Within r2SCAN+D3(BJ), CSe2 in P42/mnm (+0.75% shear strain between [110] and [001]) is found to have a calculated smallest direct gap of 2.500 eV.
Bi2AlS4Cl in C2/m (at 1.5 GPa) was studied in r²SCAN, where its calculated smallest direct gap equals 2.171 eV.
Within M06-SX, SrPdPt2O6 in Cmmm is found to have a calculated smallest direct gap of 2.341 eV.
Within HSE06, NaBrF6 in R-3m is found to have a calculated smallest direct gap of 5.019 eV.
CIN in Pmmn was studied in r2SCAN-L, where its calculated smallest direct gap equals 3.770 eV.
Mg₂ZnS₂Te in No. 36 was studied in CAM-B3LYP, where its calculated smallest direct gap equals 6.189 eV.
Within MGGAC, Al2TiO5 in Pnnm (+1% biaxial strain in the (010) plane) is found to have a calculated smallest direct gap of 4.523 eV.
tetragonal BaWO₄ was studied in TPSS, where its calculated smallest direct gap equals 4.974 eV.
Within HSE06, BaAu2HfSe4 in I222 is found to have a calculated smallest direct gap of 2.342 eV.
ordered Mg₀.₇₅Hg₀.₂₅S₀.₅Se₀.₅ in No. 160 was studied in evGW0@PBEsol, where its calculated smallest direct gap equals 2.185 eV.
ordered ZrBr₂.₅Cl₀.₅ in No. 38 was studied in optB86b-vdW (remark: doubtful: the gap is so narrow that the bands may be crossed or inverted), where its calculated smallest direct gap equals 0.246 eV.
ordered PbS₀.₅Se₀.₅ in No. 141 was studied in r²SCAN, where its calculated smallest direct gap equals 0.669 eV. Experiment gives PbS0.5Se0.5 (alloy, Fm-3m) a band gap of 0.33 eV (300 K).
Within HSE06, AgLi2IrH6 in P-3m1 is found to have a calculated smallest direct gap of 3.829 eV.
ordered Hf₀.₈Zr₀.₂S₂ in No. 12 (+4.5% shear strain between [010] and [001]) was studied in evGW0@r2SCAN, where its calculated smallest direct gap equals 2.045 eV.
Within HSE06, Mg₂Hg₃Zn₂Te₇ in No. 160 is found to have a calculated smallest direct gap of 0.926 eV.
Within rev-vdW-DF2, BiNSe₂F₆ in No. 65 (remark: doubtful: two programs disagree under rev-vdW-DF2) is found to have a calculated smallest direct gap of 0.602 eV.
Within PBEsol, AlGa₄NP₄ in No. 1 (-0.8% biaxial strain in the (001) plane) is found to have a calculated smallest direct gap of 1.677 eV.
Within LDA, COS in R3m (at 2 GPa) is found to have a calculated smallest direct gap of 4.109 eV.
Within DD-RSH-CAM, C10H8N2O2Te in P-1 is found to have a calculated smallest direct gap of 4.020 eV.
chalcopyrite MgSiP₂ (+1% uniaxial strain along [100]) was studied in DD-PBE0, where its calculated smallest direct gap equals 1.872 eV and its median energy of the optical transitions equals 5.317 eV. As measured, unstrained MgSiP2 (chalcopyrite, I-42d) has a band gap of 2.03 eV.
LiZnSeH in No. 166 was studied in PBEsol0, where its calculated smallest direct gap equals 3.973 eV.
Within AM05, nitronium nitrate (N₂O₅) is found to have a calculated smallest direct gap of 1.119 eV.
InAl3P4 in Amm2 (-1% biaxial strain in the (100) plane) was studied in r2SCAN0, where its calculated smallest direct gap equals 3.057 eV.
Within DSH, Li₇TaO₆ in No. 146 (+2.25% shear strain between [0001] and [11-20]) is found to have a calculated smallest direct gap of 7.997 eV and a median energy of the optical transitions of 13.10 eV.